Mn2Fe3Al4 in I4/mmm, no. 139 | r²SCAN | volume: 13 Å³/atom
KPdGa2Ge in C2221, no. 20 | r2SCAN+rVV10 | volume: 20 Å³/atom
HfTi5C4 in C2/m | r²SCAN | volume: 13 Å³/atom
Li2ZnSiS4 in I-42m, no. 121 | r2SCAN+rVV10 | volume: 19 Å³/atom
Zn4BeS5 in I-4, no. 82 | r²SCAN | volume: 18 Å³/atom
CaGeF6 in Fm-3m | r2SCAN+rVV10 | volume: 16 Å³/atom
Ba9Ca17SnO27 in P3m1, no. 156 | r2SCAN0 | volume: 16 Å³/atom
SmHO in F-43m, no. 216 | r²SCAN | volume: 13 Å³/atom
LaGaSe2 in P21/m | r²SCAN | volume: 25 Å³/atom
K2SrNb6Cl18 in R-3, no. 148 | HSE | volume: 25 Å³/atom; vs experiment: volume 24.00 Å³/atom (273 K, diffraction)
cubic titanium trialuminide | r²SCAN | volume: 16 Å³/atom
SrFe2(P2O7)2 in P-1, no. 2 | HSE | volume: 12 Å³/atom; vs experiment: volume 12.15 Å³/atom (298 K, diffraction)
CaRh2O4 in Pnma, no. 62 | HSE | volume: 11 Å³/atom; vs experiment: volume 10.48 Å³/atom (diffraction)
perovskite potassium zinc trifluoride | r2SCAN+rVV10 | volume: 13 Å³/atom; vs experiment: volume 13.29 Å³/atom (diffraction)
Be7Al8ReSi8N24 in P1, no. 1 | r²SCAN | volume: 9 Å³/atom
Ce2(CN2)NCl in Cmmm, no. 65 | r²SCAN | volume: 18 Å³/atom; vs experiment: volume 17.88 Å³/atom (293 K, diffraction)